Computed values

Within MACE-MPA-0 (machine-learned potential), Ni7Au (#225) is found to have a volume of 11.8 Å³ per atom.

NaAg2Cl3 (#139) was studied in PET-OMat-S (machine-learned potential), where its volume equals 22.3 Å³ per atom.

Within r²SCAN, CdMn2SnO6 (#146) is found to have a volume of 11.4 Å³ per atom.

Within SevenNet-l3i5 (machine-learned potential), SnGe5 (#156) (at a pressure of 4.5 GPa) is found to have a volume of 23.9 Å³ per atom.

CaZn4 (#139) was studied in MS1, where its volume equals 18.5 Å³ per atom.

Within optB88-vdW, Ti2Co (#139) (at a pressure of 8 GPa) is found to have a volume of 13.5 Å³ per atom. Experimentally, Ti2Co (Fd-3m) at ambient pressure has a volume of 12.70 Å³/atom (diffraction).

Within r²SCAN, Ta4Mo (#166) is found to have a volume of 17.5 Å³ per atom.

Within r²SCAN, TlBiF4 (P4/mmm) is found to have a volume of 17.6 Å³ per atom.

Within GFN1-xTB (tight binding), AgBrCl (#11) (remark: doubtful: it relaxed to a cell whose proportions differ from the given one's by over 8%) is found to have a volume of 25.6 Å³ per atom.

W2N (Pmmn) was studied in LDA, where its volume equals 11.8 Å³ per atom.

Rb2CdF4 (#139) was studied in LDA, where its volume equals 18.0 Å³ per atom.

AlB2-type ScB2 (P6/mmm) was studied in HSE06, where its volume equals 10.0 Å³ per atom. As measured, it has a volume of 10.08 Å³/atom (diffraction).

Ca2CdNSb (#123) was studied in optB86b-vdW, where its volume equals 21.3 Å³ per atom.

Within TM, GaB2P3 (#156) (-1.6% isotropic strain within the (0001) plane) is found to have a volume of 13.7 Å³ per atom.

Within HSE06, ScZrRuFe (#216) (-0.75% isotropic strain within the (001) plane) is found to have a volume of 15.9 Å³ per atom.

Al8NP7 (#115) (at a pressure of 3 GPa) was studied in GGA-PBEsol, where its volume equals 18.3 Å³ per atom.